AuAgCuZn in F-43m, No. 216 was studied in r²SCAN, where its density of states within about 0.2 eV of the Fermi level equals 0.267 states/eV per atom, its mean Fermi velocity equals 13.12 10⁵ m/s, its Drude plasma energy (mean over directions) equals 9.109 eV and its resistivity times mean free path, ρλ (mean over directions) equals 7.901 10⁻¹⁶ Ω m².
PbMnBr2I2 in C2/m was studied in MACE-MPA-0+D3(BJ) (machine-learned potential), where its bulk modulus equals 15 GPa.
Within PET-OMAD-S (machine-learned potential), Cd2Pb2SeTe3 in R3m, No. 160 (remark: without LO-TO splitting) is found to have a top optical phonon of 168 cm-1.
Within HISS, SrRu2GeAs in I4mm, No. 107 (ε_biax = +1% in the (001) plane) is found to have a density of states within about 0.2 eV of the Fermi level of 0.332 states/eV per atom, an energy relative to the unstrained cell of 3.280 meV/atom and a mean in-plane stress, positive in tension of 2.769 GPa.
Within DFT-LDA, Cu2In2B in Immm, No. 71 is found to have a density of states within about 0.2 eV of the Fermi level of 0.359 states/eV per atom.
Within GGA-PBEsol, Ti4GaSiC2 in P-6m2, No. 187 is found to have an elastic constant C33 of 309.8 GPa, an elastic constant C44 of 132.6 GPa, a Poisson's ratio (Hill average) of 0.198, a longitudinal speed of sound in a polycrystal of 8.086 km/s, a transverse speed of sound in a polycrystal of 4.960 km/s and an elastic Debye temperature of 694.0 K.
Within PET-OMAD-S (machine-learned potential), PbSi5 in C2/m, No. 12 (ε_biax = +1.2% in the (001) plane) (remark: without LO-TO splitting) is found to have a top optical phonon of 475 cm-1.
Within r²SCAN, Na2MnSnS4 in I-4 (+2% biaxial strain in the (001) plane) is found to have a calculated band gap of 1.97 eV. In experiments on unstrained NaSn0.5Mn0.5S2 (alloy, trigonal, R-3m), the band gap is 0.7 eV.
SrPbSe2 in R-3m was studied in r²SCAN, where its hole mass (harmonic mean over directions) equals 0.368 m_e.
TaNbMo10 in C2/m, No. 12 was studied in GGA-PBEsol, where its volume equals 15.7 Å³/atom.
Within PET-OMat-S+D3(BJ) (machine-learned potential), Sr2BiInS5 in Cmc21, No. 36 is found to have an elastic Debye temperature of 253.9 K.
BaPdSnSi2 in I4mm was studied in r²SCAN, where its density equals 6.173 g/cm³, its mean distance to the nearest neighbour equals 2.738 Å, its lattice constant a equals 4.615 Å, its lattice constant c equals 10.57 Å and its mean distance from the Sn site to its 5 nearest neighbours equals 2.792 Å.
AlB2N2P in P3m1 was studied in rVV10, where its density of states within about 0.4 eV of the Fermi level equals 0.067 states/eV per atom.
2H β-GaSe (initialized in the P63/mmc phase) was studied in ωB97X, where its calculated smallest direct gap equals 6.063 eV. When it is measured, the smallest direct gap is 1.97 eV (powder, diffuse reflectance).
Within GGA-PBEsol, InAlSb2 in R3m (-0.75% biaxial strain in the (0001) plane) is found to have an energy relative to the unstrained cell of 1.335 meV/atom and a mean in-plane stress, positive in tension of -0.776 GPa.
Pb2WO5 in C2/c was studied in HSE, where its bulk modulus equals 75 GPa.
Cd4SnGeO8 in C2/m, No. 12 (ε_biax = +1.5% in the (010) plane) was studied in GGA-PBEsol, where its volume equals 13.5 Å³/atom.
Within GGA-PBEsol, CsZnGaF6 in P312, No. 149 is found to have a mean electron mass of 0.56 m_e.
Within r2SCAN+D3(BJ), NaCd2GaSe4 in I-42m is found to have an energy of formation of -0.86 eV/atom.
Within r²SCAN, Ti2Pt2Ni2InAl in P-4m2, No. 115 (at p = 6 GPa) is found to have a change in volume of -3.054 %.
Ba4Ra2As3I3 in P-1, No. 2 was studied in GGA-PBEsol (remark: doubtful), where its mean electron mass equals 0.43 m_e.
Within GGA-PBEsol, InGa2P3 in I-4m2, No. 119 ((001) biaxial strain, ε∥ = +3%, ε⊥ = 0) is found to have an energy relative to the unstrained cell of 18.79 meV/atom and a mean in-plane stress, positive in tension of 4.584 GPa.
Ti4RhAu3 in I4/mmm was studied in HSE12, where its lowest optical phonon at the zone centre (negative if imaginary) equals 46.06 cm⁻¹.
Within r²SCAN, CaPb2F6 in Immm is found to have a calculated band gap of 4.88 eV.
Ca4Au4AsP3 in Fmm2, No. 42 was studied in GGA-PBEsol, where its bulk modulus equals 76 GPa.
SmOsGe3 in I4mm, No. 107 was studied in PET-OMat-S (machine-learned potential), where its elastic constant C44 equals 35.88 GPa, its Poisson's ratio (Hill average) equals 0.328, its longitudinal speed of sound in a polycrystal equals 4.064 km/s, its transverse speed of sound in a polycrystal equals 2.057 km/s and its elastic Debye temperature equals 252.8 K.
Al2PAs in P-4m2, No. 115 was studied in r²SCAN, where its calculated smallest direct gap equals 1.789 eV.
LaLuV2O8 in I-4m2 was studied in r²SCAN, where its volume equals 14.0 Å³/atom.
SrOs2O6 in P-31m (+0.5% biaxial strain in the (0001) plane) was studied in GGA-PBEsol, where its calculated band gap equals 0.00 eV.
Ca2Pd2Ru2SiGe3 in C2, No. 5 was studied in GGA-PBEsol, where its longitudinal speed of sound in a polycrystal equals 5.352 km/s, its transverse speed of sound in a polycrystal equals 3.008 km/s and its elastic Debye temperature equals 383.9 K.
Within GGA-PBEsol, Sc4InGaN6 in C2/m, No. 12 (remark: without LO-TO splitting) is found to have a top optical phonon of 623 cm-1.
R-Nb2O5 (-2% uniaxial strain parallel to [001]) was studied in GGA-PBEsol, where its volume equals 13.7 Å³/atom. In experiments on unstrained Nb2O5 (C2/m), the volume is 14.64 Å³/atom (diffraction).